First-principles data

Calculations on Zn2Te3O8 (#15) with r²SCAN yield a K_0 of 47 GPa.

With Boltzmann equation in r2SCAN, we obtain for PbCs2Ge (#88) a r2SCAN BTE coherent share of κ_lat at 300 K of 43.00 %, a κ_L,max/κ_L,min at 300 K (r2SCAN, BTE) of 1.15, a lattice thermal conductivity along the least conductive direction at 300 K (BTE, r2SCAN) of 0.19 W m-1 K-1, a mean phonon Γ/ω at 300 K (r2SCAN BTE) of 5.70 % and a Tr(κ_L)/3 (r2SCAN, T = 300 K) of 0.20 W m-1 K-1.

With r2SCANh, we obtain for VLi2O3 (#12) an enthalpy of formation of -2.57 eV per atom.

Calculations on NH6AsO4 (#122) with r²SCAN yield a calculated density of 2.36 g/cm³, an E_hull (compound itself excluded from the hull) of 34 meV atom⁻¹ and a cohesive energy per atom of 3.68 eV per atom. As measured, it has a density of 2.31 g/cm³ (single crystal).

With r2SCAN+U, we obtain for Ta2CuO6 (#12) (remark: without LO-TO splitting) an ω_max(Γ) of 755 1/cm.

Calculations on AlN (#216) (temperature: 300) with HSE06 yield a component of the lattice thermal conductivity tensor along c at 300 K (DFT-HSE06, BTE) of 313.65 W m-1 K-1. Measurements on AlN (P63mc) find a thermal conductivity of 170 W/(m K) (manufacturer's data).

With r2SCAN+rVV10, we obtain for InRuCoZr (#216) a calculated density of 9.49 g/cm³, an E_hull (compound itself excluded from the hull) of 60 meV atom⁻¹, a cohesive energy per atom of 5.43 eV per atom and a DOS(E_F) of 0.12 per eV per atom.

Calculations on MgLiNa2B6C6 (#149) (pH: 7) with a Pourbaix diagram (r2SCAN, with tabulated energies of ions and oxides) yield a Pourbaix decomposition energy at pH 7 and 1.23 V of 5.15 eV per atom, a fraction of atoms, not counting oxygen and hydrogen, that pass into solution or the gas phase at pH 7 and a potential of 1.23 V of 100 % and a Pilling–Bedworth ratio for the O-containing solids formed at pH 7 and 1.23 V of 0.0.